Calculated properties

We ran HSE06 on a nanosheet of PbCl₂ (lead(II) chloride) (uniaxial strain εxx = +0.5%, x ∥ shortest lattice vector) and found that its calculated bandgap is 4.04 eV. We ran vdW-DF on Ba2CaWO6 (space group I4/m) (-4.5% biaxial strain in the (110) plane, other dimensions held) and found that its calculated direct band gap is 2.949 eV. In experiments on unstrained Ba2CaWO6 (I4/m), the optical gap is 3.6 eV (at room temperature, from the onset of optical absorption). When a sheet of MoSe2 (-1% biaxial strain in its plane) is calculated with GFN1-xTB (tight binding), the lowest optical phonon frequency at Γ (imaginary shown as negative) is 142.2 cm^-1. We ran PET-OMAD-S (machine-learned potential) on cubic strontium hafnate and found that its energy per atom referenced to the P4mm structure is 1.02 meV per atom. When trigonal Ge₂Si (space group P3m1, no. 156) is calculated with GGA-PBEsol, the a-axis lattice constant is 3.961 Å, the c lattice constant is 19.37 Å, the calculated density is 4.375 g/cm^3, the mean nearest-neighbour distance is 2.412 Å, the d_min(Si–first shell) is 2.398 Å and the longest Si–neighbour distance in the first coordination sphere is 2.419 Å. We ran GGA-PBE on trigonal MoRe (space group P3m1, no. 156) (pressurized to 8 GPa) and found that its a-axis lattice constant is 2.755 Å, its c lattice constant is 9.159 Å, its calculated density is 15.56 g/cm^3, its mean nearest-neighbour distance is 2.726 Å, its d_min(Mo–first shell) is 2.755 Å and its longest Mo–neighbour distance in the first coordination sphere is 2.865 Å. We ran GGA-PBE on CuPt-ordered In₀.₅Ga₀.₅As (space group R3m, no. 160) and found that its E_f is -0.27 eV/atom. We ran GGA-PBE on rhombohedral InGaAl₂O₆ (space group R3, no. 146) ((0001)-plane biaxial strain: +1%) and found that its calculated direct band gap is 2.966 eV. When CdSb (space group Pbca) (-1% biaxial strain in the (010) plane) is calculated with GGA-PBE, the direction-averaged in-plane stress σip (positive for tension) is -0.644 GPa. When rhombohedral ordered Hg₀.₅Zn₀.₅Te (space group R3m, no. 160) is calculated with LDA, the cell volume per atom is 30.3 Å^3/atom. We ran LDA on orthorhombic CdSbSnI (space group Pmmn, no. 59) and found that its calculated bandgap is 0.00 eV. We ran MACE-MPA-0 (machine-learned potential) on Sn2SSe (space group R-3m) (on the lattice of Pb2SSe) and found that its elastic constant C44 is 25.84 GPa, its Poisson's ratio (Voigt–Reuss–Hill average) is 0.262, its polycrystalline longitudinal elastic wave velocity vl is 3.488 km/s, its speed of sound (shear waves, polycrystal) is 1.982 km/s and its Debye temperature ΘD from the average sound velocity is 214.2 K. When tetragonal CuIn₂AsS₂ (space group I4̄m2, no. 119) is calculated with GGA-PBEsol, the B0 is 67 GPa. We ran GGA-PBE on fluorite-type PtAl2 (space group Fm-3m) (+2% biaxial strain in the (001) plane, other dimensions held) and found that its DOS within ~0.2 eV of EF is 0.409 states/eV per atom, its average band velocity magnitude at EF is 9.700 10⁵ m/s, its strain energy is 11.55 meV per atom and its direction-averaged in-plane stress σip (positive for tension) is 5.103 GPa. We ran AM05 on NbP (space group P63/mmc) (started as NiAs type) and found that its DOS within ~0.2 eV of EF is 0.393 states/eV per atom and its energy per atom referenced to the I41md structure is 55.45 meV per atom. We ran r²SCAN on monoclinic InCuO (space group C2/c, no. 15) and found that its E_f is -0.54 eV/atom. When orthorhombic Ni₃B (trinickel boride) (space group Pnma, no. 62) (pressurized to 3 GPa) is calculated with SCAN, the calculated bandgap is 0.00 eV. As measured, Ni3B (Pnma) at ambient pressure has a band gap of 0 eV (a metal, no gap). We ran PET-OMat-S (machine-learned potential) on tetragonal Co₂PtPd₅ (space group P4/mmm, no. 123) and found that its B0 is 157 GPa. When orthorhombic BAl₂PAs₂ (space group Imm2, no. 44) is calculated with GW (G₀W₀@PBE), the calculated direct band gap is 1.415 eV. When trigonal TiSSe (space group P3̄m1, no. 164) (-2% [11̄00] uniaxial strain) is calculated with GFN1-xTB (tight binding) (remark: doubtful: it relaxed to a cell whose proportions differ from the given one's by over 8%), the DOS within ~0.2 eV of EF is 0.575 states/eV per atom, the strain energy is 1.668 meV per atom and the tension-positive uniaxial stress is -1.795 GPa. We ran GGA-PBEsol on monoclinic HfTi₂RuO₈ (space group Pm, no. 6) and found that its DOS within ~0.4 eV of EF is 0.341 states/eV per atom, its spin polarization ratio near the Fermi energy is -14.15 % and its highest spin moment of any atom is 0.261 μB. We ran PBE+D3(BJ) on monoclinic ordered Mg₀.₅Zn₀.₅Cl₂ (space group C2/m, no. 12) ((100)-plane biaxial strain: +3.6%) and found that its longest Mg–neighbour distance in the first coordination sphere is 2.537 Å and its perpendicular strain ε⊥ along the (100) normal is -2.433 %. We ran rigid-ion Morse (force field) on cubic BaTiO3 (space group Pm-3m) (at 4 GPa, started as I4/mcm) and found that its modulus of rigidity (Hill average) is 95.12 GPa, its Hill-averaged Young's modulus is 242.9 GPa, its elastic constant C11 is 255.5 GPa, its elastic constant C12 is 144.4 GPa, its elastic constant C44 is 136.4 GPa and its relative enthalpy ΔH vs. the Pm3̄m polymorph is 0.00 meV per atom. As measured, BaTiO3 (P4mm) at ambient pressure has a shear modulus of 38 GPa (ceramic, 298 K, about 99% dense, ultrasonic). As measured, BaTiO3 (cubic, Pm-3m) at ambient pressure has a Young's modulus of 120 GPa (ceramic, above Tc), a C11 of 214 GPa, a C12 of 140 GPa and a C44 of 119 GPa. We ran r²SCAN on B1 rubidium fluoride and found that its modulus of rigidity (Hill average) is 14.12 GPa, its Hill-averaged Young's modulus is 36.65 GPa, its elastic constant C11 is 64.63 GPa, its elastic constant C12 is 13.01 GPa and its elastic constant C44 is 9.20 GPa. As measured, RbF (Fm-3m) has a shear modulus of 13 GPa (rocksalt), a Young's modulus of 33.35 GPa (NaCl structure, polycrystal, 298 K, Voigt-Reuss-Hill average of single-crystal constants, from single-crystal elastic constants), a C11 of 55.25 GPa (300 K), a C12 of 12.5 GPa (rock salt, single crystal) and a C44 of 9.25 GPa (NaCl structure, single crystal, 298 K, adiabatic, ultrasonic).